Calculated properties

orthorhombic Y2C [Cmcm] by r²SCAN → average volume per atom 24 Å³ per atom; vs experimental value: Y2C (R-3m): volume 22.71 Å³/atom (diffraction)
monoclinic SrRu2S4O2 [C2], -2% equibiaxial strain in (001) by GGA-PBEsol → average volume per atom 18 Å³ per atom
cubic Cs2KAlCl6 [Fm-3m] by PET-OMAD-S (machine-learned potential) → average volume per atom 29 Å³ per atom
hexagonal BaAgP [P-6m2] by SCAN → average volume per atom 26 Å³ per atom; vs experimental value: BaAgP (P63/mmc): volume 25.76 Å³/atom (diffraction)
orthorhombic ordered Ga0.5Al0.5P0.75Sb0.25 [Cmm2] by r²SCAN → average volume per atom 22 Å³ per atom
Ba2SeH2 [I4/mmm], -0.5% biaxial strain in the (100) plane by HSE → average volume per atom 24 Å³ per atom
SrAgSCl [P4/nmm], -1.2% uniaxial strain along [001] by PET-MAD-S 1.6 (machine-learned potential) → average volume per atom 23 Å³ per atom
rhombohedral NbV2C2 [R-3m] by vdW-DF-cx → average volume per atom 11 Å³ per atom
Ni2Cu2Al [I4/mmm] by GGA-PBEsol → average volume per atom 11 Å³ per atom
rhombohedral ordered In0.2Ga0.6Al0.2N [R3m], +0.8% equibiaxial strain in (0001) by PET-OMat-S (machine-learned potential) → average volume per atom 13 Å³ per atom
rhombohedral ordered Cu3Se0.5S1.5 [R3] by MACE-MPA-0 (machine-learned potential) → average volume per atom 16 Å³ per atom
Nb3Ru [Fm-3m] by CHGNet 0.3.0 (machine-learned potential) → average volume per atom 17 Å³ per atom